formula; space group; case; theory; result; experiment
monoclinic IrCoNi2Si8; Cm, #8; -; PBE; "crystal density 5.966 g cm⁻³; mean nearest-neighbour distance 2.338 angstrom; unit-cell edge length a 12.88 angstrom; lattice parameter b 3.868 angstrom; unit-cell parameter c 6.729 angstrom; β angle of the conventional unit cell 99.77 deg"; -
γ-Si3N4; Fd-3m; -; PET-OMat-S (machine-learned potential); volume 8.4 Å3/atom; Si3N4 (P63/m): volume 10.39 Å³/atom (200 K, diffraction)
Cd2STe; P-4m2; +1.5% biaxial strain in the (110) plane, other dimensions held; PBE; "mean nearest-neighbour distance 2.697 angstrom; min. S–1NN distance 2.645 angstrom; maximum first-shell bond length around sulfur 2.645 angstrom"; -
Al8P3As5; Pm; -1.2% uniaxial strain along [001]; PBEsol; electron effective mass 0.31 m_e; -